Simulation summary

We ran PBEsol on Sn4GeSi3 (R3m) and found that its bulk modulus is 52 GPa.
When Al3Rh2Ta (P4mm) (at the lattice parameters of TaAg2Al3) is calculated with LDA (remark: doubtful: a control may not isolate what it is meant to, or may not be quite as described), the density of states within about 0.2 eV of the Fermi level is 0.495 states/eV per atom.
When Al3NiRu2 (Cmmm) is calculated with HISS, the volume is 13 Å³/atom.
When cubic silicon hexaboride is calculated with r2SCAN, the lowest optical phonon at the zone centre (negative if imaginary) is -268.8 cm⁻¹.
We ran PET-OMAD-S (machine-learned potential) on ordered Hf0.5Ti0.5C (P4/mmm) and found that its bulk modulus is 248 GPa.
When YTaO4 (C2/c) is measured, the highest zone-centre phonon is 825 cm⁻¹ (powder, Raman at room temperature). When M-YTaO4 (C2/c) is calculated with PBEsol (remark: without LO-TO splitting), the highest zone-center phonon is 805 cm-1.
When Ti2N2O (I4/mmm) (at the lattice parameters of Zr2N2O) is calculated with r2SCAN, the calculated band gap is 1.1 eV.
When Zn2MgO3 (I-4m2) ((001) in-plane biaxial strain of -2%) is calculated with HSE06+BSE, the refractive index at 589 nm with excitons is 2.066.
When Zn2Cd3Se2Te3 (Imm2) (+2% biaxial (010) strain at constant perpendicular cell length) is calculated with r2SCAN, the energy relative to the unstrained cell is 7.892 meV/atom and the mean in-plane stress, positive in tension is 2.025 GPa.
We ran SevenNet-l3i5 (machine-learned potential) on CdAg2SiTe4 (I-42m) and found that its bulk modulus is 35 GPa.
As measured, unstrained W (Pm-3n) has a volume of 16.42 Å³/atom (diffraction). When tungsten (W) (Pm-3n) (uniaxial [110] strain of +0.5%) is calculated with r2SCAN, the volume is 16 Å³/atom.
When BiRbFr2H6 (Fm-3m) is calculated with PET-MAD-S 1.6 (machine-learned potential), the formation energy is 0.0 eV/atom.
We ran rev-vdW-DF2 on AuAg2Na3F6 (C2/m) ((001) in-plane biaxial strain of +1.6%) and found that its energy relative to the unstrained cell is 0.134 meV/atom and its mean in-plane stress, positive in tension is 0.605 GPa.
We ran HSE06 on AgRbBi2S4 (C2) and found that its lowest optical phonon at the zone centre (negative if imaginary) is -43.57 cm⁻¹.
We ran r2SCAN+D3(BJ) on CdI2-type hafnium disulphide and found that its volume is 22 Å³/atom.
When AlGaB2N4 (R3m) is calculated with LDA (remark: doubtful: it includes the strain energy of another functional's geometry), the formation energy is -1.3 eV/atom.
When pyrite-type cobalt phosphosulfide is calculated with PBEsol+DMFT, the largest lasting moment of a d shell in the paramagnet is 0.043 μB and the largest instantaneous moment of a d shell is 1.313 μB.
We ran MACE-MPA-0 (machine-learned potential) on AlGa3As2Sb2 (C2) and found that its volume is 27 Å³/atom.
We ran PBEsol on ordered Hg0.5Zn0.5Se (I-42d) and found that its formation energy is -0.4 eV/atom.
When WV2TiN4 (P3m1) is calculated with PBEsol, the bulk modulus is 345 GPa.
We ran PBEsol on La2ScCu (P4mm) (on the lattice of La2ScAg) (remark: doubtful) and found that its resistivity at 300 K is 140 μΩ cm.
When Rh2AuGe (P4/mmm) is calculated with r2SCAN, the density of states within about 0.2 eV of the Fermi level is 0.624 states/eV per atom and the mean Fermi velocity is 3.160 10⁵ m/s.
We ran HSE06 on Zn4AuCu (P4/mmm) (on the lattice of Pd4AuCu) and found that its calculated band gap is 0.0 eV.
When Sc2MnFeAu8 (I4/mmm) is calculated with TPSS, the density of states within about 0.4 eV of the Fermi level is 0.531 states/eV per atom, the spin polarisation near the Fermi level is -30.44 % and the largest spin moment on one atom is 4.025 μB.